First-principles data

Hf3Cl10 (Cm)
functional: r²SCAN+rVV10
max. atomic moment: 0.42 μ_B
volume magnetization μ_0M: 0.00 T

NaSbS2 (R-3m)
functional: HSE06
computed direct gap E_g^dir: 1.75 eV
experiment: NaSbS2 (alloy, Fm-3m): smallest direct gap = 2.0 eV (film, optical absorption)